Calculated properties

SCAN+rVV10 run on BaVO3 (R-3m) finished: density of states within about 0.4 eV of the Fermi level = 0.351 states/eV per atom, spin polarisation near the Fermi level = 92.18 %, largest spin moment on one atom = 1.064 μB
r2SCAN run on (100) Cs4RhO4 surface (I4/m, No. 87), 17.2 Å film (remark: not the ground state) finished: surface energy = 0.37 J/m²
r2SCAN run on AlB2-type tungsten diboride (P6/mmm, No. 191) finished: bulk modulus = 335 GPa; vs lab value: WB2 (P63/mmc): bulk modulus = 349 GPa (powder, ultrasonic)
PET-OMat-S (machine-learned potential) run on LaPt2Ge (Pnma, No. 62) (remark: without LO-TO splitting) finished: highest zone-center phonon = 211 cm⁻¹
MACE-MPA-0 (machine-learned potential) run on CaPd6Cu6 (C2/m, No. 12), Pd_Cu⁰ center (site 2 of 2), 26-atom cell, from the pure elements finished: formation energy = 0.24 eV
PBEsol run on FeCo5Al6 (Cmmm, No. 65) finished: lattice constant a = 3.992 Å, lattice constant b = 11.98 Å, lattice constant c = 5.650 Å
r²SCAN+D3(BJ) run on YWN3 (Pm, No. 6), O_N center (site 2 of 3), 1 in 21 (remark: doubtful: it includes the strain energy of another functional's geometry) finished: substitution energy = -2.57 eV
PBEsol run on ordered Sn0.125Si0.875 (Pmm2, No. 25), Al_Si center (site 4 of 7), 1 in 28 finished: substitution energy = 0.36 eV
LDA run on Ni5AlSe2 (I4/mmm), sheet, 1 layer finished: density of states within about 0.2 eV of the Fermi level = 0.459 states/eV per atom
PBEsol run on Ba3Pt7Ga2 (C2/m), Al substituting for Pt (6-fold site), 1 in 21 finished: density of states within about 0.4 eV of the Fermi level = 0.379 states/eV per atom
r²SCAN+SOC run on (10-10) Y2Rh3Si surface (P63/mmc, No. 194), 4.7 Å film finished: work function = 3.26 eV
B1WC run on ordered NbGa1.5Al1.5 (P-4m2, No. 115) (remark: doubtful) finished: theoretical widest gap near the Fermi level = 0.342 eV, theoretical gap between filled and empty levels = 0.342 eV